DFT results

crystal  space group  case  theory  remark  result  experiment
La1 Lu1 O6 Sc2  P-3m1, #164  -  DFT-PBE  -  volume 14.4 Å³ per atom  -
eta2-AlCu  -  +3% uniaxial strain parallel to [001]  DFT-PBE  -  theoretical band gap 0.00 eV  unstrained AlCu (C2/m): band gap 0 eV (metallic, no gap)
CdCl2  R-3m  -  PBE+D3(BJ)  -  volume 25.0 Å³ per atom  volume 24.94 Å³/atom (diffraction)
CaCu5-type LaNi5  P6/mmm, #191  at 8 GPa  WC  doubtful: the smearing may have much effect on the result  magnetic moment 0.00 μB per atom  -
Nb1 O5 Ta1  I4mm, #107  at 6 GPa  DFT-PBE  doubtful  hole mass (harmonic mean over directions) 1.515 m_e  -
Ga1 In1 O6 Sc2  P-3m1, #164  +0.75% uniaxial strain parallel to [0001]  DFT-PBE  -  energy relative to the unstrained cell 0.422 meV/atom; uniaxial stress, positive in tension 1.631 GPa  -
S1 Se1 Zr1  -  sheet  PET-OMat-S (machine-learned potential)  without LO-TO splitting  highest zone-center phonon 313 cm⁻¹  -
Hf2 O8 Si1 Ti1  Cmm2, #35  +2% biaxial strain in (100), no Poisson relaxation  PET-OMat-S (machine-learned potential)  -  energy relative to the unstrained cell 15.34 meV/atom; mean in-plane stress, positive in tension 10.49 GPa  -